First-principles data

| compound | symmetry | case | theory | remark | result | observed |
|---|---|---|---|---|---|---|
| tetragonal LuTaO4 (lutetium tantalate) | #115 | external pressure of 15 GPa | PBE | - | calculated band gap 2.01 eV | - |
| trigonal Ag2Co3Cu | #156 | -1.6% (0001) biaxial strain | MACE-MPA-0 (machine-learned potential) | - | energy relative to the unstrained cell 7.191 meV/atom; mean in-plane stress, positive in tension -5.485 GPa | - |
| orthorhombic GeMoSi3V | #38 | external pressure of 1.5 GPa | r2SCAN | - | calculated band gap 0.00 eV | - |
| tetragonal CsPbF3 (cesium lead trifluoride) | #140 | - | PBE | - | density 5.698 g/cm³; mean distance to the nearest neighbour 2.602 Å; lattice constant a 6.855 Å; lattice constant c 9.852 Å; shortest distance from Pb to another atom 2.463 Å | CsPbF3 (Pm-3m): density = 6 g/cm³ |
| rhombohedral Hf2N3Ti2 | #160 | - | r2SCAN | - | calculated band gap 0.00 eV | - |
| rhombohedral AlO6Sc2Y | #146 | - | GW (G0W0 from PBE) | - | calculated smallest direct gap 6.666 eV | - |
| CdGeNP | P3m1 | - | LDA | - | calculated smallest direct gap 0.248 eV | - |
| tetragonal Ba2O6SnTi | #123 | -1% (110) biaxial strain | rigid-ion Morse (force field) | - | volume 13.3 Å³/atom | - |
| monoclinic Ca2Ge3H2Zn | #6 | -0.8% (100) biaxial strain | PBE | - | longest distance from Zn to its first shell of neighbours 1.745 Å; strain normal to the (100) plane 0.555 % | - |
| cubic CsAlO2 (cesium aluminate) | #227 | +2% (001) biaxial strain | PBEsol | - | energy relative to the unstrained cell 4.104 meV/atom; mean in-plane stress, positive in tension 2.059 GPa | - |
| Ba2SiO4 | Pnma | at 6 GPa | PBEsol | - | calculated smallest direct gap 5.080 eV | - |
| monoclinic hafnium dioxide | #14 | - | WC | - | mean electron effective mass 1.27 m_e | - |
| NbCoSi2 | Pmmm | on the lattice of HfCoSi2 | r2SCAN | - | net magnetic moment 0.29 μB/atom | - |
| hexagonal GeHfRh | #189 | -2% (0001) biaxial strain | SevenNet-0 (machine-learned potential) | - | volume 16.5 Å³/atom | - |
| PtO2 | - | sheet | LDA | - | lowest optical phonon at the zone centre (negative if imaginary) 507.8 cm⁻¹ | - |
| orthorhombic F3MnO9V5 | #38 | - | PBE+U | - | formation energy -2.59 eV/atom | - |
| tetragonal Sr2AlNbO6 (strontium aluminum niobate) | #123 | - | LDA | doubtful | hole mass (harmonic mean over directions) 1.216 m_e | - |
| hexagonal Al2CuInO4 | #187 | - | PBE | - | shear modulus (Hill average) 83.24 GPa; Young's modulus (Hill average) 211.5 GPa; elastic constant C11 288.5 GPa; elastic constant C12 78.51 GPa; elastic constant C13 54.38 GPa; elastic constant C33 449.8 GPa | - |
| Sb10S3 | R-3m | - | PBE+D3(BJ) | - | formation energy -0.11 eV/atom | - |
| rhombohedral Cd2O6SiSn | #146 | -3.6% (10-10) biaxial strain | HSE06@PBE | - | calculated band gap 3.36 eV | - |
| NbS4W | - | 2D sheet | PW91 | - | work function 6.04 eV | - |
| trigonal tellurium | - | - | PBE+D2 | - | volume 32.3 Å³/atom | volume = 33.94 Å³/atom (diffraction) |
| hexagonal AgAu2Sn | #187 | - | PBE | - | density of states within about 0.2 eV of the Fermi level 0.506 states/eV per atom; mean Fermi velocity 7.662 10⁵ m/s | - |
| cubic MoO3 (molybdic oxide) | #221 | - | r²SCAN+SOC | - | volume 13.6 Å³/atom | MoO3 (Pnma): volume = 12.69 Å³/atom (diffraction) |